First-principles data

With revPBE0, we obtain for Sb2ScAlO6 in No. 160 (shear strain of +0.75% between the [1-100] and [0001] directions) a theoretical band gap of 5.2 eV.
With mBEEF, we obtain for GaLiSeS in No. 24 a conduction-band effective mass of 0.38 mₑ.
With r2SCAN, we obtain for ScCoIr2B2 (scandium cobalt iridium boride) in No. 66 (ε_biax = +2% in the (010) plane) a cell length a of 5.288 Å, a b of 9.109 Å, a c-axis lattice parameter of 6.134 Å, a density ρ of 11.46 g/cm^3, an average nearest-neighbor distance of 2.290 Å and a shortest bond length from Sc to its first coordination sphere of 2.973 Å.
With PBEsol, we obtain for YAsS2 in Cm a conduction-band effective mass of 0.45 mₑ.
Calculations on Mg3CaO4 (magnesium calcium oxide) in No. 65 with PBEsol+D3 (remark: doubtful: it includes the strain energy of another functional's geometry) yield an E_f of -2.9 eV atom⁻¹.
Calculations on In4SSe3Te2 in No. 160 with r²SCAN+D3(BJ) yield an atomic volume of 27 A^3/atom.
With r2SCAN, we obtain for AuGaTe2 (gold gallium telluride) in No. 122 (under uniaxial strain of +3.6% in the [110] direction) (remark: doubtful: the gap is so narrow that the bands may be crossed or inverted) a theoretical direct gap Eg,dir of 0.160 eV.
Calculations on B2 MnPd in Pm-3m with r2SCAN (remark: not the ground state) yield a magnetization M of 2.3 μB/atom.
Calculations on Ca4AsSbO in I4mm with PBEsol+D3 (remark: without LO-TO splitting) yield a highest optical phonon frequency at Γ of 407 cm-1.
Calculations on La2PdCuAl4 intermetallic in No. 38 with HSE06 yield a density of states within about 0.2 eV of the Fermi energy of 0.311 states/eV per atom.
Calculations on NaAgLiSb (sodium silver lithium antimonide) in No. 186 with r²SCAN+D3(BJ) (remark: doubtful: the cell and its end members may not have kept one structure) yield an energy of mixing ΔE_mix (reference states: Na2LiSb and Ag2LiSb, both in space group P63/mmc) of -9.437 meV per atom.
Calculations on CuAcOTe in No. 129 (ε_biax = +2% in the (001) plane) with PBEsol (remark: doubtful) yield a ⟨ε∞⟩ of 8.736 and an isotropically averaged refractive index n(λ → ∞) of 2.956.
With r2SCAN, we obtain for PdRh2 intermetallic in No. 139 a density of states within about 0.2 eV of the Fermi energy of 1.726 states/eV per atom, an average band velocity magnitude at EF of 3.407 10⁵ m/s, a Drude plasma energy ħω_p averaged over directions of 7.302 eV, a ħω_p,ab of 7.439 eV, a c-axis unscreened plasma energy of 7.020 eV and a ρ0λ averaged over transport directions of 4.031 10⁻¹⁶ Ω m².
With CAM-B3LYP, we obtain for Rb2LiBiCl6 (rubidium lithium bismuth chloride) in No. 225 a theoretical direct gap Eg,dir of 7.755 eV.
With HSE06+BSE, we obtain for YGaO3 in R32 a n_BSE(589 nm) of 2.123.
With PBEsol, we obtain for ZnLi2Br2Cl2 in No. 35 a GH of 6.65 GPa, a Young's modulus E in the Hill approximation of 17.53 GPa, a largest normal-mode wavenumber at the simulation cell's Brillouin-zone center of 369.6 cm-1, an energy of mixing ΔE_mix (reference states: Li2ZnBr4 and Li2ZnCl4, both in space group P-42m) of -0.033 meV per atom, a Poisson's ratio (Voigt–Reuss–Hill average) of 0.318 and an aggregate compressional wave velocity VP of 2.881 km/s.
Calculations on CuScS2 (copper scandium sulfide) in No. 122 with PBEsol yield a lowest zone-center optical phonon frequency (negative if imaginary) of 57.03 cm-1, a ⟨ε∞⟩ of 8.679 and an isotropically averaged refractive index n(λ → ∞) of 2.946.
Calculations on SrZrF6 in Fm-3m with B3LYP yield a theoretical band gap of 9.5 eV.
Calculations on Ag4Zn2InGa in Cmmm with LDA yield a density of states within about 0.2 eV of the Fermi energy of 0.295 states/eV per atom.
Calculations on Al3As2N in No. 36 with PBEsol yield an atomic volume of 18 A^3/atom.
Calculations on Ag2WS4 (silver tungsten sulfide) in No. 121 (lattice fixed to that of Ag2WSe4) with BEEF-vdW (remark: doubtful: it relaxed to a cell whose proportions differ from the given one's by over 8%) yield a lowest zone-center optical phonon frequency (negative if imaginary) of 36.16 cm-1.
With PET-OMat-S+D3(BJ) (machine-learned potential), we obtain for KYS2 (potassium yttrium sulfide) in No. 164 an atomic volume of 25 A^3/atom. Experimentally, KYS2 (R-3m) has a volume of 25.54 Å³/atom (293 K, diffraction).
With rSCAN, we obtain for Sc6Al2O (scandium aluminum oxide) in No. 225 an E_f of -1.0 eV atom⁻¹.
With PBEsol, we obtain for AgCsPo in No. 129 (ε_biax = +3% in the (001) plane) a theoretical direct gap Eg,dir of 0.431 eV.
With Stillinger-Weber (force field), we obtain for Zn3Cd4S6Se in No. 160 a compression modulus of 74 GPa.
With HSE06, we obtain for CaAl2As2 (calcium aluminum arsenide) in No. 166 a theoretical direct gap Eg,dir of 1.595 eV.
Calculations on MgIn2Hf3Ir6 intermetallic in No. 71 with r2SCAN yield a density of states within about 0.4 eV of the Fermi energy of 0.228 states/eV per atom, a largest normal-mode wavenumber at the simulation cell's Brillouin-zone center of 317.6 cm-1 and an energy of mixing ΔE_mix (reference states: MgHfIr2 and InHfIr2, both in space group Fm-3m) of 11.84 meV per atom.
Calculations on Pd2AgZn intermetallic in No. 123 with r2SCAN yield an atomic volume of 15 A^3/atom.
With PBEsol, we obtain for Al3In3P2Sb4 in No. 156 (lattice fixed to that of Ga3Al3P2Sb4) (remark: without LO-TO splitting) a highest optical phonon frequency at Γ of 459 cm-1.
With PBEsol, we obtain for IrPtSi (iridium platinum silicide) in No. 216 an atomic volume of 15 A^3/atom.
Calculations on SeO2 in No. 41 with G0W0+BSE yield a binding energy of the first direct exciton of 1.633 eV, a lowest bright exciton energy of 3.268 eV and a n_BSE(589 nm) of 2.000. When SeO2 (P42/mbc) is measured, the refractive index is 1.76 (at 589 nm).
Calculations on Al3GaAsSb3 in No. 156 (under uniaxial strain of +2.4% in the [0001] direction) with PBEsol yield an atomic volume of 28 A^3/atom.